1. Si3As4 (P-43m): r2SCAN density 4.20 g/cm³, energy above competing phases 68 meV/atom, cohesive energy 3.68 eV/atom
2. Hg2SiO4 (Pnma): HSE06 volume 16.3 Å³ per atom
3. Ag2B2Te3Se (C2): r2SCAN theoretical band gap 1.32 eV
4. TaAgK2Te4 (Fddd): phonons at Γ and the response to a field (r2SCAN+rVV10) static permittivity, as AMSET was given it 9.4, polar phonon's effective energy 12 meV
5. InCo (P6/mmm): PBEsol largest atomic moment 0.99 μB, magnetisation 0.00 T, size of the spin polarisation at Fermi level 0.00 %, lead of parallel spins over the best other order -7 meV per magnetic atom
6. Au2SnO3 (P212121): HSE06 theoretical least direct gap 1.46 eV, density 9.34 g/cm³, energy above competing phases 439 meV/atom
7. Sc4CSb2 (I4/mmm): r2SCAN density 4.93 g/cm³, energy above competing phases -22 meV/atom, cohesive energy 5.11 eV/atom, states at Fermi level 0.70 per eV per atom
8. (110)-oriented BiGa2P surface (I-42d): r2SCAN+rVV10 surface energy 0.70 J/m²
9. (010)-oriented RuDy2Tb surface (Pnma): r2SCAN work function 2.70 eV
10. SiS2 (P2_1/c): HSE06+D3 net magnetic moment 0.00 μB per atom
11. VOF (Pmn2_1): Boltzmann equation in r2SCAN+U share of the lattice thermal conductivity that is tunnelling between modes at 300 K by the Boltzmann equation in r2SCAN+U 6.00 %, mean width of the phonons, as a share of their frequency, at 300 K by the Boltzmann equation in r2SCAN+U 1.50 %
12. Nb2HgTe4 (P3m1): r2SCAN+rVV10 (remark: the magnetic order is undecided) net magnetic moment 0.00 μB per atom
13. pyrochlore Bi2Sn2O7 (Fd-3m), (100) surface: r2SCAN surface energy 1.17 J/m²
14. Tl4CsSb2 (Cmmm): G0W0 from r2SCAN lifetime of electrons at 2 eV by G0W0 6.5 fs, inelastic mean free path of electrons at 2 eV by G0W0 4.1 nm, inelastic mean free path of electrons at 5 eV by G0W0 1.37 nm, lifetime of holes at 2 eV by G0W0 4.7 fs, inelastic mean free path of holes at 2 eV by G0W0 1.6 nm
15. MnMo2B2 (P4/mbm): r2SCAN largest atomic moment 2.75 μB, magnetisation 0.00 T, size of the spin polarisation at Fermi level 0.00 %, lead of parallel spins over the best other order -20 meV per magnetic atom
16. (110)-oriented Cs3IO5 surface (Cmcm): r2SCAN surface energy 0.28 J/m²
17. (311)-oriented W4TiZr surface (F-43m): r2SCAN surface energy 3.09 J/m²
18. fergusonite YNbO4 (C2/c): HSE06 theoretical least direct gap 5.38 eV, theoretical band gap with spin-orbit coupling 5.24 eV [experiment: optical gap 4.4 eV (at an unstated temperature, from Tauc plots of transmittance, on a single crystal), optical gap 4.4 eV (luminescence excitation spectrum)]
19. AlIn2Cu3Se6 (C2): HSE06 volume 23.9 Å³ per atom
20. Sr5As3Cl (P6_3/mcm): AMSET without the carriers' screening of phonons (r2SCAN's bands fitted to HSE06's, with spin-orbit coupling) share of polar phonons in the pure crystal's scattering of holes at 600 K 99 %, ratio of the best axis's peak power factor with holes at 600 K by AMSET to the worst axis's at that doping 3.9, peak power factor with holes at 600 K by AMSET along the best axis 4.7 μW/(cm K²), conductivity with 10¹⁹ holes per cm³ at 600 K by AMSET 48 S/cm, mobility with 10¹⁹ holes per cm³ at 600 K by AMSET 30 cm²/(V s)
21. BaTe2 (I4/mcm): HSE06 theoretical least direct gap 1.95 eV, theoretical band gap with spin-orbit coupling 1.07 eV, density 5.56 g/cm³, energy above competing phases -19 meV/atom
22. Hf6C5N (C2/m): r2SCAN ratio of the second-greatest to the greatest of the three principal plasma energies 0.98, share of sunlight that a flat surface absorbs 56 %, transmittance of daylight through a film 200 nm thick 0.00 %, plasmonic quality −ε1/ε2 at 555 nm 0.00, reflectance at 555 nm 39 %, contrast of the reflectance between polarisations at 555 nm 0 points
23. ScAlN2 (Pmc21), (130) surface: r2SCAN surface energy 1.86 J/m²
24. Cu5Mn3 (Cmmm), j: 1.0, double counting: fixed, bands: r2scan, kelvin: 600: r2SCAN+DMFT at 600 K with J = 1 eV and a fixed double counting resistivity's change with a tenth of the assumed scattering rate 6 %, paramagnet's power factor at 600 K by DMFT 2.1 μW/(cm K²), paramagnet's electronic thermal conductivity at 600 K by DMFT 14.2 W/(m K)
25. TiHf3C4 (R-3m): r2SCAN, for the best-conducting or the mean polarisation (remark: above a zero of ε1 at 1.07 eV that is too damped to count) energy of the lowest plasmon for the best-conducting or the mean polarisation 21.79 eV
26. GaLiS2 (Pna2_1), gap: G0W0, wavelength: 589, thickness: 500: r2SCAN with independent particles and G0W0's gap, where absorption reaches 1 per μm photon energy at which absorption reaches 1 per μm 4.95 eV
27. Ga3YN4 (Cm): Boltzmann equation in r2SCAN share of the lattice thermal conductivity that is tunnelling between modes at 300 K by the Boltzmann equation in r2SCAN 1.00 %, ratio of the best direction's lattice thermal conductivity to the worst's at 300 K by the Boltzmann equation in r2SCAN 2.17, lattice thermal conductivity in r2SCAN at 300 K in the worst direction 16.3 W/(m K), mean width of the phonons, as a share of their frequency, at 300 K by the Boltzmann equation in r2SCAN 0.70 %, mean lattice thermal conductivity at 300 K by the Boltzmann equation in r2SCAN 24.15 W/(m K)
28. Ti7Ni6 (R-3m): r2SCAN (remark: the magnetic order is undecided) largest atomic moment 0.57 μB, magnetisation 0.20 T, size of the spin polarisation at Fermi level 18 %, lead of parallel spins over the best other order 2 meV per magnetic atom
29. CdCN2 (R-3m): HSEsol theoretical band gap 3.60 eV
30. Ta2Sn (I4/mmm), (110) surface: r2SCAN+rVV10 work function 4.51 eV
31. (021)-oriented CuMg2Ba surface (Cmcm): r2SCAN work function 2.60 eV
32. MoHf2Ge2 (P4/mbm): r2SCAN formation energy -0.66 eV per atom